| Compound | Symmetry | Method | Result | lab value |
|---|---|---|---|---|
| La4Au5Ge2 | P2/m | r2SCAN meta-GGA | mean Bader basin volume (La) 22.2 Å³; mean Bader basin volume (Au) 28.1 Å³; mean Bader basin volume (Ge) 22.9 Å³ | - |
| HO4PRb2 | P2_1 | r2SCAN meta-GGA | hole mass (at 7° from a) 16 m_e | - |
| CdO6Rb2Se2 | R-3m | r2SCAN meta-GGA | gap slope with pressure 103 meV/GPa; calculated gap slope with log volume -4.90 eV; hydrostatic bulk modulus 47.4 GPa | - |
| Rh2SbSc | I4/mmm | r2SCAN meta-GGA | formation energy -0.86 eV per atom | - |
| LaPdIn4 | Cmcm | r2SCAN meta-GGA | formation energy -0.64 eV per atom | - |
| Cl6PtRb2 | Fm-3m | r2SCAN+rVV10 | gap slope with pressure -96.5 meV/GPa; calculated gap slope with log volume 1.87 eV; calculated least direct gap slope with log volume 1.87 eV; hydrostatic bulk modulus 19.4 GPa | - |
| LiPaS4Sn | Imma | r2SCAN+rVV10 | hole mass (along c) 0.56 m_e; hole mass (along a) 1.1 m_e; hole mass (along b) 2.4 m_e | - |
| BaSe2 | C2/m | r2SCAN+rVV10 | electron mass (along c) 0.081 m_e; electron mass (normal to the bc plane) 1.7 m_e; electron mass (along b) 5.9 m_e | - |
| CsSm2Ag3Te5 | Cmcm | r2SCAN+rVV10 | volume 31.4 Å³ per atom | volume = 31.54 Å³/atom (293 K, diffraction) |
| AgCa3O4 | Pm-3m | r2SCAN meta-GGA | electrons per atom (filled shells, Ag 4d) 9.6; band centre from the Fermi level (filled shells, Ag 4d) -3.57 eV; electrons per atom (filled shells, O 2p) 5.3; band centre from the Fermi level (filled shells, O 2p) -2.32 eV | - |
| CdCu2S3SiTe | Cm | r2SCAN meta-GGA | mean Bader charge (Cu) 0.46 e; mean Bader charge (Cd) 0.86 e; mean Bader charge (Si) 2.19 e; mean Bader charge (Te) -0.52 e; mean Bader charge (S) -1.15 e | - |
| MnPaS2Te | P2_1/m | r2SCAN meta-GGA | sizes of spin moments (with spin-orbit coupling, Mn) 4.19 μB; sizes of spin moments (with spin-orbit coupling, Pa) 0.70 μB | - |
| SrAu4Sn12 | Im-3 | r2SCAN meta-GGA | reflectance (450 nm) 65 %; reflectance (550 nm) 68 %; reflectance (633 nm) 68 %; reflectance (650 nm) 68 % | - |
| As2Cs3EuO8 | P2_1/m | r2SCAN meta-GGA | volume 19.5 Å³ per atom | - |
| Cu14AuAs | Amm2 | r2SCAN meta-GGA | states at the Fermi level per eV per atom of its element (Cu 3d) 0.11; states at the Fermi level per eV per atom of its element (Au 5d) 0.10; states at the Fermi level per eV per atom of its element (As 4s) 0.076; states at the Fermi level per eV per atom of its element (As 4p) 0.51 | - |
| FeO3Ti | Cmcm | HSE06 hybrid DFT | calculated least direct gap 2.51 eV | - |